DFT results

## Ni₁₂Al₄C (nickel aluminum carbide) (P4/mmm)
r2SCAN meta-GGA results
mean atomic volume: 10.8 Å³/atom

## SrNi₂Si₃ (strontium nickel silicide) (Cmcm)
r2SCAN meta-GGA results
mean atomic volume: 15.3 Å³/atom

## intermetallic HfMn₂Pt₉ (P4/mmm)
r2SCAN meta-GGA results
mean atomic volume: 15.3 Å³/atom

## intermetallic Ti₅Ga₂Sn₂ (P2₁/c)
r2SCAN meta-GGA results
mean atomic volume: 18.1 Å³/atom

## C₃₂H₂₆O₈ (P-1)
r2SCAN+rVV10 results
mean atomic volume: 9.0 Å³/atom

## YbHfP₂ (ytterbium hafnium phosphide) (R-3m)
r2SCAN meta-GGA results
mean atomic volume: 19.8 Å³/atom

## Rh₂SbO₆ (P4₂/mnm)
r2SCAN meta-GGA results
mean atomic volume: 10.9 Å³/atom

## NaTl₂HgCl₅ (sodium thallium mercury chloride) (Cmc2₁)
r2SCAN+rVV10 results
mean atomic volume: 27.1 Å³/atom

## Na₆BrCl₅ (C2/m)
r2SCAN meta-GGA results
mean atomic volume: 22.8 Å³/atom

## intermetallic WRu₃ (Pmm2)
r2SCAN meta-GGA results
mean atomic volume: 14.1 Å³/atom

## C14H19NO3 (Cc)
r2SCAN+rVV10 results
mean atomic volume: 8.3 Å³/atom

## intermetallic V₆ZnGa (Amm2)
r2SCAN meta-GGA results
mean atomic volume: 13.5 Å³/atom

## SrNi₄P₂ (strontium nickel phosphide) (R-3m)
r2SCAN meta-GGA results
mean atomic volume: 14.4 Å³/atom

## CaRh₆GeAs₃ (P-6m2)
r2SCAN meta-GGA results
mean atomic volume: 15.5 Å³/atom

## intermetallic Pt₁₂Cu₃Ga (P4/mmm)
r2SCAN meta-GGA results
mean atomic volume: 14.6 Å³/atom

## Ti₂SeS₃ (R-3m)
r2SCAN+rVV10 results
mean atomic volume: 20.6 Å³/atom

## CaRuIrGe2 (I-4m2)
r2SCAN meta-GGA results
mean atomic volume: 18.0 Å³/atom

## Hf₂TiNi₂Pt₂As₄ (Pm)
r2SCAN meta-GGA results
mean atomic volume: 16.5 Å³/atom

## CaV3O6 (P42/nmc)
r2SCAN+U results
mean atomic volume: 10.4 Å³/atom

## Co₃IrSb₁₂ (cobalt iridium antimonide) (R-3)
r2SCAN meta-GGA results
mean atomic volume: 23.8 Å³/atom

## C₈H₅F (P2₁)
r2SCAN+rVV10 results
mean atomic volume: 10.4 Å³/atom
experimental value: volume 10.87 Å³/atom (90 K, diffraction)

## K₂MnS₃ (potassium manganese sulfide) (Cmcm)
r2SCAN+rVV10 results
mean atomic volume: 24.6 Å³/atom

## VO(H₂PO₄)₂ (P4/ncc)
r2SCAN+U results
mean atomic volume: 9.9 Å³/atom
experimental value: volume 9.98 Å³/atom (diffraction)

## Zr2AlSi3 (Amm2)
r2SCAN meta-GGA results
mean atomic volume: 17.1 Å³/atom